Task: estimate the DFT-PBE result for tetragonal ordered Sc0.5In0.5N (P4/mmm).
Answer: lattice parameter a 3.255 Å, c 4.655 Å, ρ 6.323 g cm⁻³ and average nearest-neighbour interatomic distance 2.301 Å

Task: estimate the DFT-r2SCAN result for rhombohedral LiNbSe3 (lithium niobium selenide) (R-3c).
Answer: lattice parameter a 6.768 Å, c 17.09 Å, ρ 4.948 g cm⁻³, average nearest-neighbour interatomic distance 2.533 Å, minimum first-shell distance around Li 2.524 Å and maximum distance from Li to its first-shell neighbors 2.524 Å

Q: What does DFT-PBE give for rhombohedral Ti5Al2C3 (titanium aluminum carbide) (R-3m)?
A: The lattice parameter a is 3.075 Å, the c is 48.57 Å, the ρ is 4.125 g cm⁻³ and the average nearest-neighbour interatomic distance is 2.262 Å.
In the lab, Ti5Al2C3 (R-3m) shows a = 3.064, c = 48.23 Å (powder, X-ray diffraction).

Q: What does DFT-PBEsol give for orthorhombic MnNbO4 (manganese niobium oxide) (Cmmm) (under an applied pressure of 15 GPa)?
A: The lattice parameter a is 6.350 Å, the lattice parameter b is 6.445 Å, the c is 2.883 Å, the ρ is 5.962 g cm⁻³, the average nearest-neighbour interatomic distance is 1.890 Å and the mean Mn-site bond distance (CN = 6) is 1.879 Å.
In experiments on MnNbO4 (rutile, P42/mnm) at ambient pressure, the density is 5.02 g/cm³ (293 K, pycnometry).

Q: What does DFT-PBEsol give for wurtzite GeC (under an applied pressure of 4.5 GPa)?
A: The lattice parameter a is 3.192 Å, the c is 5.255 Å, the ρ is 6.060 g cm⁻³, the average nearest-neighbour interatomic distance is 1.958 Å, the minimum first-shell distance around C is 1.958 Å and the maximum distance from C to its first-shell neighbors is 1.968 Å.

Q: What does DFT-PBEsol give for orthorhombic ordered Sn0.5Ge0.5O2 (Cmmm) (-1.2% strain applied along the [010] axis)?
A: The lattice parameter a is 6.446 Å, the lattice parameter b is 6.481 Å, the c is 3.066 Å, the ρ is 6.621 g cm⁻³, the average nearest-neighbour interatomic distance is 1.929 Å and the minimum first-shell distance around Ge is 1.887 Å.

Task: estimate the DFT-PBE result for orthorhombic Ni2Ge (nickel germanide) (Pnma).
Answer: lattice parameter a 5.157 Å, lattice parameter b 3.835 Å, c 7.270 Å, ρ 8.779 g cm⁻³, average nearest-neighbour interatomic distance 2.391 Å and minimum first-shell distance around Ni 2.374 Å

Task: estimate the DFT-PBEsol result for monoclinic VTaTi2Ge2Si6 (C2) (-3% strain applied along the [010] axis).
Answer: lattice parameter a 8.588 Å, lattice parameter b 7.985 Å, c 4.777 Å, ρ 6.503 g cm⁻³, average nearest-neighbour interatomic distance 2.527 Å and minimum first-shell distance around Si 2.496 Å

Task: estimate the DFT-PBEsol result for cubic InWO3 (indium tungsten oxide) (Pm-3m) (optimized from Pm-3m input geometry).
Answer: lattice parameter a 3.961 Å, ρ 9.260 g cm⁻³, average nearest-neighbour interatomic distance 2.145 Å and shortest interatomic distance involving W 1.981 Å

Q: What does PBE+U give for Cd2FeGeO5 (P4/nmm)?
A: The lattice parameter a is 6.899 Å and the c is 5.121 Å.

Task: estimate the DFT-PBEsol result for K2TaNbO6 (Pm).
Answer: lattice parameter a 4.004 Å, lattice parameter b 3.975 Å, c 8.001 Å, ρ 5.842 g cm⁻³, average nearest-neighbour interatomic distance 2.099 Å and conventional-cell β 90.07 deg

Q: What does DFT-PBEsol give for LaBiTi2O6 (P4/mmm) (at 8 GPa)?
A: The lattice parameter a is 3.858 Å, the c is 7.822 Å, the ρ is 7.696 g cm⁻³, the average nearest-neighbour interatomic distance is 2.089 Å, the minimum first-shell distance around Ti is 1.933 Å and the maximum distance from Ti to its first-shell neighbors is 1.971 Å.

Task: estimate the DFT-PBE result for rhombohedral VNb2TaC4 (vanadium niobium tantalum carbide) (R3m).
Answer: lattice parameter a 3.125 Å, c 30.38 Å, ρ 9.031 g cm⁻³, average nearest-neighbour interatomic distance 2.191 Å, minimum first-shell distance around V 2.136 Å and maximum distance from V to its first-shell neighbors 2.153 Å

Task: estimate the DFT-PBE result for CoZn (P6/mmm) (spins alternating (0001) planes).
Answer: lattice parameter a 4.890 Å, c 4.219 Å, ρ 7.088 g cm⁻³ and average nearest-neighbour interatomic distance 2.476 Å

Task: estimate the PBE+U result for monoclinic Li4MnF8 (lithium manganese fluoride) (P2).
Answer: lattice parameter a 5.131 Å, lattice parameter b 6.036 Å, c 5.194 Å and conventional-cell β 110.7 deg

Q: What does DFT-PBEsol give for orthorhombic W5GeSi2 (Ima2) (+1.2% equibiaxial strain in (100))?
A: The lattice parameter a is 4.902 Å, the lattice parameter b is 9.775 Å, the c is 9.787 Å, the ρ is 14.84 g cm⁻³, the average nearest-neighbour interatomic distance is 2.530 Å and the minimum first-shell distance around W is 2.451 Å.

Q: What does PBE+U give for orthorhombic Na4CuVO5 (sodium copper vanadium oxide) (Cmcm)?
A: The lattice parameter a is 9.634 Å, the lattice parameter b is 5.798 Å and the c is 10.27 Å.

Task: estimate the PBE+D3(BJ) result for monoclinic ordered SnSe1.25S0.75 (Cm) (+4.5% strain applied along the [001] axis).
Answer: lattice parameter a 13.02 Å, lattice parameter b 7.525 Å, c 6.217 Å, ρ 5.266 g cm⁻³, average nearest-neighbour interatomic distance 2.650 Å and minimum first-shell distance around S 2.601 Å

Task: estimate the DFT-PBE result for Cu3TeS3Cl (R3m) (+0.5% biaxial strain in the (11-20) plane).
Answer: lattice parameter a 7.462 Å, c 10.37 Å, ρ 4.503 g cm⁻³, average nearest-neighbour interatomic distance 2.334 Å, minimum first-shell distance around Cu 2.290 Å and maximum distance from Cu to its first-shell neighbors 2.475 Å
As measured, unstrained Cu3TeS3Cl (R3m) has a = 7.35, c = 10.387 Å (diffraction).

Task: estimate the rev-vdW-DF2 result for trigonal GeBiSb3Te7 (P3m1) (-3.6% equibiaxial strain in (0001)).
Answer: lattice parameter a 4.171 Å, c 24.73 Å, ρ 6.864 g cm⁻³, average nearest-neighbour interatomic distance 3.006 Å, minimum first-shell distance around Sb 2.989 Å and maximum distance from Sb to its first-shell neighbors 3.171 Å

Task: estimate the DFT (LDA) result for tetragonal LaLiSb2O7 (I-4m2).
Answer: lattice parameter a 3.874 Å, c 19.36 Å, ρ 5.732 g cm⁻³, average nearest-neighbour interatomic distance 2.022 Å, minimum first-shell distance around La 2.552 Å and maximum distance from La to its first-shell neighbors 2.739 Å

Task: estimate the DFT-PBEsol result for CuPt-ordered InAs0.5Sb0.5.
Answer: lattice parameter a 4.460 Å, c 21.88 Å, ρ 5.633 g cm⁻³, average nearest-neighbour interatomic distance 2.686 Å, minimum first-shell distance around Sb 2.775 Å and maximum distance from Sb to its first-shell neighbors 2.823 Å

Q: What does DFT-PBEsol give for TiMoN2 (P3m1)?
A: The lattice parameter a is 2.842 Å, the c is 16.48 Å, the ρ is 7.421 g cm⁻³, the average nearest-neighbour interatomic distance is 2.129 Å, the minimum first-shell distance around Mo is 2.163 Å and the maximum distance from Mo to its first-shell neighbors is 2.171 Å.

Q: What does DFT-r2SCAN give for trigonal ordered Ta0.5Nb1.5VN3 (P3m1)?
A: The lattice parameter a is 2.891 Å, the c is 16.80 Å, the ρ is 8.812 g cm⁻³, the average nearest-neighbour interatomic distance is 2.169 Å, the minimum first-shell distance around Ta is 2.205 Å and the maximum distance from Ta to its first-shell neighbors is 2.207 Å.

Q: What does PBE+U give for monoclinic Eu3SrGe6Si2 (C2)?
A: The lattice parameter a is 9.525 Å, the lattice parameter b is 9.478 Å, the c is 6.696 Å and the conventional-cell β is 90.40 deg.

Task: estimate the DFT-PBE result for hexagonal Li2Co3NbO8 (lithium cobalt niobium oxide) (P63mc) (+2.4% strain applied along the [11-20] axis).
Answer: lattice parameter a 5.764 Å, c 9.282 Å, ρ 5.039 g cm⁻³, average nearest-neighbour interatomic distance 1.893 Å, minimum first-shell distance around Li 1.770 Å and maximum distance from Li to its first-shell neighbors 2.027 Å

Task: estimate the DFT-PBE result for orthorhombic intermetallic SnAl2 (Immm).
Answer: lattice parameter a 3.077 Å, lattice parameter b 3.962 Å, c 10.24 Å, ρ 4.595 g cm⁻³, average nearest-neighbour interatomic distance 2.915 Å and minimum first-shell distance around Sn 3.077 Å

Q: What does DFT-PBE give for cubic intermetallic Er4NiGa12 (Im-3m)?
A: The lattice parameter a is 8.551 Å.

Task: estimate the PBE+U result for orthorhombic BiCo2AsO6 (Cmcm).
Answer: lattice parameter a 8.014 Å, lattice parameter b 12.47 Å and c 5.463 Å

Task: estimate the DFT-PBE result for tetragonal BaNi2GaSi (barium nickel gallium silicide) (I4mm).
Answer: lattice parameter a 4.212 Å, c 11.45 Å, ρ 5.765 g cm⁻³ and average nearest-neighbour interatomic distance 2.538 Å

Q: What does rev-vdW-DF2 give for monoclinic MnPS3 (C2/m) (-0.8% equibiaxial strain in (001))?
A: The lattice parameter a is 5.946 Å, the lattice parameter b is 10.31 Å, the c is 6.710 Å, the ρ is 3.074 g cm⁻³, the average nearest-neighbour interatomic distance is 2.144 Å and the minimum first-shell distance around P is 2.040 Å.
When MnPS3 (C2/m) is measured, a = 6.08 Å (on the paper's own axes).

Q: What does DFT-PBEsol give for NiAs-type CrTe (NM calculation)?
A: The lattice parameter a is 4.174 Å, the c is 4.782 Å, the ρ is 8.265 g cm⁻³ and the average nearest-neighbour interatomic distance is 2.541 Å.
As measured, CrTe (NiAs type, P63/mmc) has a = 3.981, c = 6.211 Å.